Calculated properties

Crystal  Space group  System  Method  Remark  Result  experiment
tetragonal Ba2FeF6  I4/mmm  spins alternating (101) planes  hybrid DFT (HSE06)  -  magnetization M 0.0 μB/atom  -
rhombohedral CsBiSSe  R3m  -  r²SCAN+SOC  -  effective mass of electrons 0.25 m₀  -
rhombohedral AuCoS2  R-3m  -  MACE-MPA-0 (machine-learned potential)  -  elastic constant C44 21.32 GPa; polycrystalline Poisson's ratio ν (Hill average) 0.352; polycrystalline longitudinal sound velocity 4.131 km s⁻¹; transverse elastic wave velocity in the polycrystal 1.976 km s⁻¹; Debye temperature (elastic) 256.4 K  -
hexagonal AuNiSn  P-62m  -  TASK  -  DOS within ~0.2 eV of EF 0.538 states/eV per atom  -
monoclinic AgCu4NiSn2  Pm  +2% biaxial strain in the (010) plane  DFT-PBEsol  -  DOS within ~0.2 eV of EF 0.395 states/eV per atom; energy difference ΔE with respect to the unstrained lattice 5.270 meV atom⁻¹; mean in-plane normal stress in the tension-positive convention 2.910 GPa  -
tetragonal Mg2ScTiIr2Zn2  P-4m2  on the lattice of Mg2TiVIr2Zn2  DFT-PBEsol  -  bulk modulus B 174 GPa  -
orthorhombic CuAgAl2Te4  Ama2  -  hybrid DFT (HSE06)  doubtful: it includes the strain energy of another functional's geometry  configurational energy (I-4 ordering taken as zero) 68.67 meV atom⁻¹  -
trigonal Ta2Sn2S7Se  P3m1  -  optB88-vdW  -  DOS within ~0.4 eV of EF 0.323 states/eV per atom  -
La2Zr2O7  Fd-3m  +2.4% biaxial strain in the (111) plane, other dimensions held  r²SCAN+SOC  doubtful  directional harmonic mean hole mass ⟨1/mh*⟩⁻¹ 0.843 m₀  -
monoclinic Mg2SnCdSe4  C2/m  +0.75% biaxial strain in the (010) plane  DFT-PBEsol  -  average volume per atom 23 Å3/atom  -
Si2H6Cl5SeTa  Cmc21  -  r²SCAN+D3(BJ)  -  average volume per atom 20 Å3/atom  -
CuGeP2  Pmm2  -  SevenNet-0 (machine-learned potential)  -  average volume per atom 19 Å3/atom  -
hexagonal NpAlGa  P63/mmc  -  PET-OMat-S (machine-learned potential)  -  E_rel (reference: P6/mmm ordering, 20% unlike pairs) -4.588 meV atom⁻¹  -
BaO6Br2  C2/c  -  hybrid DFT (HSE06)  -  E_form -0.7 eV atom⁻¹  formation enthalpy -752.7 kJ/mol (compiled standard thermochemical table)
monoclinic Zr4V4SiGe3  Pm  -  DFT (r2SCAN)  -  E_form -0.7 eV atom⁻¹  -
cubic TiBi  P213  -  PET-OMAD-S (machine-learned potential)  -  polycrystalline longitudinal sound velocity 3.642 km s⁻¹; transverse elastic wave velocity in the polycrystal 1.813 km s⁻¹; Debye temperature (elastic) 219.6 K  -
monoclinic Sr2SnO4  P21/c  -  DFT-PBEsol  -  average volume per atom 16 Å3/atom  -
hexagonal CrAl5  P-62m  -  PBEsol+SOC  -  magnetization M 0.2 μB/atom  -
trigonal BaSrHg2P2  P-3m1  -  MS2  -  DOS within ~0.2 eV of EF 0.500 states/eV per atom  -
delta-Al3Ni2  P-3m1  -  rSCAN  -  DOS within ~0.2 eV of EF 0.240 states/eV per atom  -
tetragonal TiCo5Al4  P4/mmm  -  WC  -  DOS within ~0.2 eV of EF 0.645 states/eV per atom; largest atomic spin magnetic moment 0.000 μB  -
In2PAs  R-3m  -  DFT-PBEsol  -  elastic constant C44 23.29 GPa; polycrystalline Poisson's ratio ν (Hill average) 0.281; HV (empirical estimate) 4.238 GPa; polycrystalline longitudinal sound velocity 4.231 km s⁻¹; transverse elastic wave velocity in the polycrystal 2.335 km s⁻¹; Debye temperature (elastic) 258.0 K  -
rhombohedral Cd5Hg3Se6Te2  R3m  +0.75% uniaxial strain along [1-100]  Stillinger-Weber (force field)  -  average volume per atom 29 Å3/atom  -
TaNiB  Cmcm  -  optB88-vdW  -  DOS within ~0.2 eV of EF 0.344 states/eV per atom  -
monoclinic Cd4SnSiO8  P2/m  -  DFT (r2SCAN)  -  E_form -1.7 eV atom⁻¹  -
triclinic SiO2  P1  +1% uniaxial strain along [100]  hybrid DFT (HSE06)  -  unit-cell parameter a 4.974 Å; lattice constant b 7.080 Å; cell parameter along the c axis 7.081 Å; density ρ 1.930 g/cm^3; mean nearest-neighbor separation 1.612 Å; smallest first-neighbour distance of silicon 1.600 Å  unstrained SiO2 (α-tridymite, triclinic (pseudo-orthorhombic), P1): density 2.281 g/cm³
tetragonal Rb4HfSe4  I-42m  on the lattice of Rb4HfS4  DFT (r2SCAN)  -  computed lowest direct bandgap 2.821 eV  -
cubic PtAg3  Pm-3m  at 12 GPa  hybrid DFT (HSE06)  -  computed band gap 0.0 eV  -
monoclinic MnFeCo3Ni2Pd  C2/m  -  hybrid DFT (HSE06)  doubtful: it includes the strain energy of another functional's geometry  E_form -0.2 eV atom⁻¹  -
orthorhombic Mn3CoPtNi7  Pmm2  -  PET-OMat-S (machine-learned potential)  without LO-TO splitting  highest phonon wavenumber at q = 0 (without LO–TO splitting) 279 cm⁻¹  -
tetragonal RbMg4Sb3  P4/mmm  -1% uniaxial strain along [001]  PBE0  -  energy difference ΔE with respect to the unstrained lattice 0.275 meV atom⁻¹; uniaxial normal stress (compression negative) -0.320 GPa  -
tetragonal AgCu  P4/mmm  -1% uniaxial strain along [100]  DFT-PBEsol  doubtful  mean Fermi velocity ⟨vF⟩ 11.54 10⁵ m/s; uniaxial normal stress (compression negative) -0.731 GPa  -